Calculated properties

With PBEsol, we obtain for FeCoNi6 (P4/mmm) a volume of 11 Å³ per atom.
With rVV10, we obtain for TiSi2C2Sn (P3m1) a volume of 15 Å³ per atom.
Calculations on ordered Cd0.75Zn0.25Te0.5Se0.5 (Pm) (-1.5% biaxial strain in the (001) plane) with PBE+D4 yield a volume of 30 Å³ per atom.
Calculations on Ta2MoHg (Fm-3m) with PBE yield a volume of 18 Å³ per atom.
With PET-OMat-S (machine-learned potential), we obtain for Li2VS2 (P-4m2) a volume of 18 Å³ per atom.
Calculations on GaAlSb2 (F-43m) with PBE yield a volume of 30 Å³ per atom.
Experiment gives Ge (Fd-3m) a volume of 22.63 Å³/atom (298 K, diffraction). Calculations on germanium (Ge) (Cmcm) with PBEsol yield a volume of 25 Å³ per atom.
Experimentally, Ta2O5 (Pmmm) has a volume of 12.73 Å³/atom (diffraction). With PET-MAD-S 1.6 (machine-learned potential), we obtain for tantala (Ta2O5) (Cmmm) a volume of 14 Å³ per atom.